DFT results

Ni2FeF7 in P-1 | r2SCAN+U | E_f -2.43 eV atom⁻¹
ZnGa(CN2)N in P-421m | r2SCAN+rVV10 | V/N 12.1 Å³/atom
TiW in Fd-3m | BEEF-vdW | calculated energy band gap 0.00 eV
FeSb3O6 in P21/c | r2SCAN+U+rVV10 | largest atomic magnetic moment 3.88 Bohr magnetons | magnetization 0.00 T | ferromagnetic stabilization energy relative to the lowest competing magnetic order -88 meV per magnetic atom
CaPd4Ga3 in P63/mmc, (0001) surface | r²SCAN | surface energy γ 1.01 J/m2
Ni6Si2B in P-62m | r²SCAN | V/N 10.0 Å³/atom [experiment: volume = 10.38 Å³/atom (diffraction)]
TiSrBaF6 in P21/c | r2SCAN+U | V/N 15.5 Å³/atom
MgSb2Te4 in P-3m1 | r2SCAN+rVV10 | magnetic moment per atom 0.00 Bohr magnetons per atom
CoBiYO6 in P312 | r2SCAN+U+rVV10 | magnetic moment per atom 0.00 Bohr magnetons per atom
RuCaO4 in Pbcn | r²SCAN | magnetic moment per atom 0.00 Bohr magnetons per atom
Sn2Ge in P-3 | r²SCAN | E_f 0.04 eV atom⁻¹
Ca3TbAlTi3O12 in Pc, (101) surface | r²SCAN | surface energy γ 1.39 J/m2